Simulation summary

LaAu3TlIn3 in Pmm2 by r²SCAN → magnetic moment per atom 0.00 μB/atom
USnTe in #129 by r2SCAN+rVV10 → magnetic moment per atom 0.00 μB/atom
RuBe$_3$ in #139 by r²SCAN → magnetic moment per atom 0.00 μB/atom
Ca$_3$Be$_3$W$_2$O$_{12}$ in #230 by r²SCAN → magnetic moment per atom 0.00 μB/atom
HoAl2 in Fd-3m by r²SCAN (remark: 4f moments left out) → magnetic moment per atom 0.00 μB/atom [measured: net moment = 3.05 μB/atom (at 2 K, on a single crystal)]
KBi$_3$O$_6$ in #146 by r²SCAN → magnetic moment per atom 0.00 μB/atom
HfNbWN$_5$ in #36 by r²SCAN → magnetic moment per atom 0.00 μB/atom
CdPO$_3$ in #162 by vdW-DF3-opt2 → magnetic moment per atom 0.00 μB/atom
NaCaYF6 in P3 by r²SCAN → magnetic moment per atom 0.00 μB/atom
Ba7PbCl16 in Fm-3m by GGA-PBEsol → magnetic moment per atom 0.00 μB/atom
AlVO$_4$ in #20 by r²SCAN → magnetic moment per atom 0.00 μB/atom
Rb2Pd3Te4 in Fddd by r²SCAN → magnetic moment per atom 0.00 μB/atom